DFT results

We ran DFT-r2SCAN on a neutral sulfur vacancy (site 1 of 5) in MoS5TeW2 (Cm, no. 8) (27-atom supercell, elemental reference states) (remark: doubtful: it includes the strain energy of another functional's geometry) and found that its energy of formation is 2.94 eV.
When a freestanding sheet of AlGaIn2Se4 is calculated with AM05 (remark: doubtful: it includes the strain energy of another functional's geometry), the mixing enthalpy ΔH_mix with respect to In3GaSe4 and Al3GaSe4 in the same 2D structure is -3.759 meV per atom.
We ran PBE+D3(BJ) on a neutral sulfur-on-selenium antisite defect (site 1 of 2) in Pt2SSe2Te (P3m1, no. 156) (calculated in a cell of 24 atoms) and found that its density of electronic states g(E) within roughly 0.4 eV on either side of the Fermi level is 0.300 states/eV per atom.
When a platinum atom occupying a gold lattice site in AuIrMo6 (Pm-3, no. 200) (1 out of 4) is calculated with DFT-PBEsol (remark: doubtful: the average over energy may be far from the value at the Fermi level itself, and can even change the other way), the density of electronic states g(E) within roughly 0.4 eV on either side of the Fermi level is 1.060 states/eV per atom.
We ran PBEsol+D3 on a freestanding sheet of alpha-Bi2Se3 (2 ML) and found that its electron affinity is 5.15 eV.
When a neutral nitrogen vacancy in AgNO2 (Imm2, no. 44) (calculated in a cell of 32 atoms) is calculated with HSE06@PBE, the calculated maximum bandgap in the neighbourhood of the Fermi energy is 1.847 eV, the calculated energy of the lowest unoccupied state relative to the highest occupied state is 1.847 eV, the net spin magnetization integrated over the cell is 1 μ_B and the largest local magnetic moment (spin contribution) is 0.303 μ_B.
When a neutral Se vacancy in Th2N2Se (I4/mmm) (25-atom cell, from the pure elements) is calculated with MACE-MPA-0+D3(BJ) (machine-learned potential), the energy of formation is 3.72 eV.
When a lead atom occupying an aluminum lattice site (site 2 of 2) in Al2GaInO6 (R3, no. 146) (1 out of 8) is calculated with DFT-PBE, the net spin magnetization integrated over the cell is 0.926 μ_B and the largest local magnetic moment (spin contribution) is 0.232 μ_B.
When a neutral silicon vacancy (next to 6 Pd and 3 Pt) in PdPtSi (P31m, no. 157) (27-atom supercell, elemental reference states) is calculated with DFT-PBE, the energy of formation is 2.77 eV.
When the (10-10) face of BaTl2 (P6_3/mmc, no. 194) (18.2 Å thick film) is calculated with DFT-PBEsol, the calculated electronic band gap is 0.00 eV.
We ran PET-OMat-S (machine-learned potential) on the (110) face of ClCsITl (P4mm, no. 99) (7.0 Å thick film) and found that its surface energy is 0.06 J/m².
When a neutral monovacancy in fcc Ti (27-atom supercell, elemental reference states) is calculated with GFN1-xTB (tight binding), the energy of formation is 0.69 eV. Experiment gives Ti (P63/mmc) a vacancy formation energy of 1.27 eV.
When Hf4S16TiZr3 (P-3m1, no. 164) is calculated with MACE-MPA-0+D3(BJ) (machine-learned potential), the G_VRH is 24.64 GPa, the Young's modulus (Voigt–Reuss–Hill average) is 62.40 GPa, the C11 is 155.0 GPa, the C12 is 33.35 GPa, the C13 is 13.46 GPa and the C33 is 44.88 GPa.
We ran DFT (LDA) on the (0001) face of 4H-Ge (hydrogen-terminated film, 20.0 Å thick) and found that its IP is 3.76 eV.
When a silicon atom occupying a germanium lattice site in A15 GeV3 (1 out of 8) is calculated with r2SCAN+D3(BJ)-ATM, the density of electronic states g(E) within roughly 0.4 eV on either side of the Fermi level is 1.179 states/eV per atom.
We ran PBE+D3 on ordered In0.75Ga0.25P (P-43m, no. 215) (remark: doubtful: it includes the strain energy of another functional's geometry) and found that its InP–GaP mixing energy (F-43m endmembers as reference) is 12.58 meV per atom.
When the (100) face of AlAsGa2Sb2 (Imm2, no. 44) (4.3 Å thick film) is calculated with DFT-PBE, the avg. NN distance r_NN is 2.548 angstrom, the z_max − z_min of the slab's atomic positions is 3.687 angstrom and the minimum distance between any two atoms is 2.418 angstrom.
When the (100) face of CoLiO4P (I-4, no. 82) (4.8 Å thick film) is calculated with DFT-PBEsol, the electron affinity is 4.96 eV.
When the (010) face of CaSb2 (P2_1/m, no. 11) (8.6 Å thick film) is calculated with DFT-PBE, the WF is 3.78 eV.
We ran DFT-r2SCAN on the (110) surface of B2 RuTi (Pm-3m) (4.3 Å film) and found that its avg. NN distance r_NN is 2.516 angstrom, its z_max − z_min of the slab's atomic positions is 2.091 angstrom and its minimum distance between any two atoms is 2.516 angstrom.
When Ga7FeSe8 (P3m1) (close pair) is calculated with DFT-PBEsol, the net spin magnetization integrated over the cell is 6.04 μ_B and the largest local magnetic moment (spin contribution) is 2.531 μ_B.
When rutile-type O2Zr is calculated with DFT-PBE, the calculated electronic band gap is 3.66 eV. When O2Zr (phase not stated) is measured, the band gap is 5.8 eV (gate oxide).
When the (110) face of SeZn (6.0 Å thick film) is calculated with DFT-r2SCAN, the IP is 5.94 eV. When it is measured, the ionisation energy is 6.82 eV ((110) face).
When the (110) surface of CaB6 (Pm-3m) (8.8 Å film) is calculated with PET-OMat-S+D3(BJ) (machine-learned potential), the surface energy is 3.18 J/m².